crystal  symmetry  system  theory  V/N [Å³ per atom]  measured
PtNi₄  I4/m, tetragonal  under biaxial strain of +2.4% in the (001) plane  PBEsol  11.6  -
Ca₃LaSe₄  Cmmm, orthorhombic  -1.5% uniaxial strain parallel to [010]  PBEsol  25.5  -
SrAuO2  C2/m  -1.5% uniaxial strain along [010]  PBEsol  15.4  -
orpiment (As2S3)  P21/c  -  r²SCAN+D3(BJ)  23.5  volume = 23.14 Å³/atom (diffraction)
Y₃ScO₆  R3̄, rhombohedral  -  HSE06  14.0  -
Zr₅N₄  I4/m, tetragonal  -  PBEsol  13.2  -
MoMnAs  P4̄3m, cubic  +0.75% uniaxial strain parallel to [110]  PBEsol  15.1  -
Ta₅Nb₅Mn₂  Pmm2, orthorhombic  Pmm2 atomic arrangement with 52% mixed pairs  PBEsol  16.4  -
Ga₂AlBN₄  P6̄m2, hexagonal  -  r²SCAN  10.0  -
Hf₄FeCu₃  Pmmm, orthorhombic  under biaxial strain of +0.8% in the (001) plane  PBEsol  16.0  -
LiCd2InSe4  I-42m  -1.5% biaxial strain in the (001) plane  r²SCAN  27.3  -
Ca2HfTiO6  I4/m  +2.4% uniaxial strain along [100]  PBEsol  12.0  -